Cu2ZnSiS4 (Pmn21): calculated and measured properties

### Volume
| source | value | notes |
|---|---|---|
| experiment | 18.26 Å³/atom | 296 K, diffraction |
| PBE+D3 | 17.66 Å³/atom | calculated |
| vdW-DF2 | 20.01 Å³/atom | calculated |
| PBE0 | 18.29 Å³/atom | calculated |
| r2SCAN+D4 | 17.69 Å³/atom | calculated |
| DFT-r2SCAN | 17.91 Å³/atom | calculated |
| LAK | 18.74 Å³/atom | calculated |
| DFT (LDA) | 17.01 Å³/atom | calculated |
| DFT-HSE06 | 18.33 Å³/atom | calculated |
| HSE06+D3 | 17.56 Å³/atom | calculated |
| rVV10 | 18.64 Å³/atom | calculated |
| B3LYP | 19.19 Å³/atom | calculated |
| DFT-PBE | 18.39 Å³/atom | calculated |
| AM05 | 17.65 Å³/atom | calculated |
| RPBE | 19.07 Å³/atom | calculated |

### Density
| source | value | notes |
|---|---|---|
| experiment | 3.97 g/cm³ | orthorhombic wurtz-stannite, calculated from X-ray cell |
| r2SCAN+rVV10 | 4.09 g/cm³ | calculated |
| DFT-PBE | 3.94 g/cm³ | calculated |
| DFT-PBEsol | 4.119 g/cm³ | calculated |
| DFT-r2SCAN | 4.04 g/cm³ | calculated |
| DFT-HSE06 | 3.95 g/cm³ | calculated |
| HSEsol | 4.09 g/cm³ | calculated |
| HSE06+D3 | 4.12 g/cm³ | calculated |
| r2SCANh | 4.03 g/cm³ | calculated |

### Direct gap
| source | value | notes |
|---|---|---|
| experiment | 3.32 eV | smallest direct gap, wurtz-stannite, 300 K |
| experiment | 3.39 eV | smallest direct gap, wurtz-stannite, single crystal, E perpendicular to c, extrapolated to 0 K, piezoreflectance |
| experiment | 3.48 eV | smallest direct gap, wurtz-stannite, single crystal, E parallel to c, extrapolated to 0 K, piezoreflectance |
| DFT-PBE | 1.23 eV | calculated |
| DFT-r2SCAN | 1.79 eV | calculated |
| BEEF-vdW | 1.31 eV | calculated |
| PBE0 | 3.35 eV | calculated |
| revPBE+D3 | 1.61 eV | calculated |
| DFT-PBEsol | 1.36 eV | calculated |
| B3LYP, on the r2SCAN structure | 3.00 eV | calculated |
| GW (G0W0@r2SCAN) | 2.28 eV | calculated |
| DD-r2SCANH with spin-orbit coupling, on the r2SCAN structure | 2.87 eV | calculated |
| RPBE | 1.18 eV | calculated |
| DFT (LDA) | 1.31 eV | calculated |
| mBJ | 2.10 eV | calculated |
| DFT-HSE06 | 2.67 eV | calculated |
| optB86b-vdW+U | 1.86 eV | calculated |

### Band gap
| source | value | notes |
|---|---|---|
| experiment | 3.04 eV | orthorhombic, wurtzite-derived |
| DFT-PBE | 1.24 eV | calculated |
| SCAN | 1.78 eV | calculated |
| r2SCANh, on the r2SCAN structure | 2.52 eV | calculated |
| mBJ | 2.11 eV | calculated |
| DD-RSH-CAM with spin-orbit coupling, on the r2SCAN structure | 3.29 eV | calculated |
| B3LYP | 2.76 eV | calculated |
| PBE0 | 3.35 eV | calculated |
| HSE06, without spin-orbit coupling | 2.72 eV | calculated |
| GLLB-SC, on the r2SCAN structure | 2.97 eV | calculated |
| GW (G0W0@r2SCAN) | 2.28 eV | calculated |
| DD-r2SCANH with spin-orbit coupling | 2.87 eV | calculated |
| rev-vdW-DF2 | 1.29 eV | calculated |
| DFT-PBEsol | 1.36 eV | calculated |
| DFT-r2SCAN | 1.79 eV | calculated |